Heusler Fe2MnSi was studied in DFT (r2SCAN), where its volume equals 10.8 Å³ per atom. Experimentally, it has a volume of 10.92 Å³/atom (diffraction).
Within MS2, CRe2 (P63/mmc, No. 194) is found to have a bulk modulus of 435 GPa. Experimentally, it has a bulk modulus of 375 GPa (single crystal, single-crystal XRD under compression).
thallium bismuth sulfide (TlBiS2) (R-3m, No. 166) was studied in revTPSS, where its lattice constant a equals 4.103 Å and its lattice constant c equals 22.290 Å. Experimentally, TlBiS2 (R-3m) has a = 4.15 Å (rhombohedral).
Within r²SCAN+D4, hemimorphite (Zn4Si2O7(OH)2·H2O) is found to have a formation energy of -1.91 eV per atom. As measured, it has a formation enthalpy of -3865 kJ/mol for Zn4Si2H4O10 (298.15 K, melt solution calorimetry).